Computed values

Sn2NbTiO6 (I4mm), +3% biaxial strain in the (001) plane; DFT-LDA; DOS within ~0.2 eV of EF 0.326 states/eV per atom
NbO2, sheet, +1.6% uniaxial strain along a shortest lattice vector, other dimensions held; r2SCAN meta-GGA (remark: doubtful: the cells may differ in a second way, such as a distortion that only some of them made, so their differences needn't come from the stated change); DOS within ~0.2 eV of EF 0.612 states/eV per atom; E_strained − E_unstrained 1.752 meV atom⁻¹; uniaxial stress (tension positive) 2.861 N/m
ZnGeHf2P4 (I-4); DFT (PBE); DOS within ~0.2 eV of EF 0.350 states/eV per atom
PtNi3Ge4 (P4/mmm); LAK; DOS within ~0.2 eV of EF 0.515 states/eV per atom
BaNi2As2 (C2/m), +2% biaxial strain in the (001) plane; DFT-LDA; DOS within ~0.2 eV of EF 0.761 states/eV per atom
rutile VO2 (P42/mnm); r2SCAN meta-GGA; DOS within ~0.2 eV of EF 0.467 states/eV per atom; spin polarisation in the vicinity of the Fermi level 100 %; maximum local spin moment 1.134 μ_B
L10 NiPt (P4/mmm); DFT (PBE); DOS within ~0.2 eV of EF 1.486 states/eV per atom; average vF 3.231 10⁵ m/s; spin polarisation in the vicinity of the Fermi level -60.01 %; maximum local spin moment 0.800 μ_B [measured: Ni0.5Pt0.5 (alloy, Fm-3m): ordered moment = 0.28 μB (for Ni, magnetic diffuse neutron scattering)]
NiAs-type NiBi (P6_3/mmc); DFT-LDA; DOS within ~0.2 eV of EF 0.630 states/eV per atom; average vF 6.248 10⁵ m/s
Na3Sb (Pmm2), at 4 GPa; DFT-LDA (remark: doubtful); DOS within ~0.2 eV of EF 0.189 states/eV per atom; average vF 7.721 10⁵ m/s
TaSiAs (P4/nmm); r2SCAN meta-GGA; DOS within ~0.2 eV of EF 0.235 states/eV per atom
Si3C2 (Cm), +1.6% uniaxial strain along [010], other dimensions held; DFT (PBEsol); DOS within ~0.2 eV of EF 0.154 states/eV per atom
TaSn2S3Se3 (P3m1), at 1.5 GPa; DFT (PBEsol); DOS within ~0.2 eV of EF 0.233 states/eV per atom
PbSnO2S (Amm2); DFT-LDA (remark: doubtful); DOS within ~0.2 eV of EF 0.087 states/eV per atom
NbWMo2 (Cmm2), +3% uniaxial strain along [100]; r2SCAN meta-GGA; DOS within ~0.2 eV of EF 0.469 states/eV per atom; average vF 6.974 10⁵ m/s
layered LiMoO2 (R-3m); DFT (PBEsol); DOS within ~0.2 eV of EF 0.242 states/eV per atom; average vF 6.627 10⁵ m/s
IrNi2Cu2Al5 (Cm), +2% biaxial strain in the (001) plane, other dimensions held; r2SCAN meta-GGA; DOS within ~0.2 eV of EF 0.352 states/eV per atom
TaNb2N3 (Cm); DFT (PBE); DOS within ~0.2 eV of EF 0.081 states/eV per atom
CoRu2Ni (Cm); DFT (PBEsol); DOS within ~0.2 eV of EF 1.297 states/eV per atom; average vF 3.115 10⁵ m/s; spin polarisation in the vicinity of the Fermi level -17.17 %; maximum local spin moment 0.950 μ_B
Mo2Co (Fm-3m), at 1.5 GPa; r²SCAN+rVV10; DOS within ~0.2 eV of EF 1.174 states/eV per atom; average vF 3.545 10⁵ m/s
Cd2SSe (P4/mmm), at 6 GPa; DFT (PBE); DOS within ~0.2 eV of EF 0.077 states/eV per atom
NiAs-type PtBi (P63/mmc); r2SCAN meta-GGA; DOS within ~0.2 eV of EF 0.439 states/eV per atom; average vF 9.347 10⁵ m/s
TiSiCSn (P3m1); DFT (PBEsol); DOS within ~0.2 eV of EF 0.802 states/eV per atom; average vF 1.827 10⁵ m/s; maximum local spin moment 0.000 μ_B
TiVMoN3 (P3m1), at 4.5 GPa; DFT (PBE); DOS within ~0.2 eV of EF 0.523 states/eV per atom
Si2CGe (P-4m2); GFN1-xTB (tight binding); DOS within ~0.2 eV of EF 0.102 states/eV per atom
Ta2W3N5 (Cm), -1.5% biaxial strain in the (010) plane; DFT (PBEsol); DOS within ~0.2 eV of EF 0.414 states/eV per atom; E_strained − E_unstrained 12.46 meV atom⁻¹; average in-plane stress (σxx + σyy)/2 (tensile > 0) -12.86 GPa
delta-TaN (Fm-3m); DFT (PBEsol); DOS within ~0.2 eV of EF 0.410 states/eV per atom; G_VRH 128.8 GPa; Hill Young's modulus EH 345.2 GPa; elastic constant C11 781.6 GPa; elastic constant C12 148.4 GPa; elastic constant C44 63.26 GPa [measured: TaN (ε, P-62m): Young's modulus = 575.65 GPa (293 K)]
ordered Hf1.5Zr0.5N (Amm2), -1.2% uniaxial strain along [001]; DFT-LDA; DOS within ~0.2 eV of EF 0.445 states/eV per atom
Hg2AsCl (P3m1); PBE+D3(BJ); DOS within ~0.2 eV of EF 0.178 states/eV per atom; elastic constant C11 53.79 GPa; elastic constant C12 42.95 GPa; elastic constant C13 14.49 GPa; elastic constant C33 38.55 GPa; elastic constant C44 -0.51 GPa
TiSiP2I2 (Pm), at 0.5 GPa; rev-vdW-DF2; DOS within ~0.2 eV of EF 0.320 states/eV per atom
PdNiZnAg (Cm); DFT (PBE); DOS within ~0.2 eV of EF 0.627 states/eV per atom; average vF 4.285 10⁵ m/s
TiN (P6_3/mmc); DFT-LDA; DOS within ~0.2 eV of EF 0.348 states/eV per atom
NaLiSn4As4 (P2/m), -0.8% biaxial strain in the (001) plane; SCAN; DOS within ~0.2 eV of EF 0.262 states/eV per atom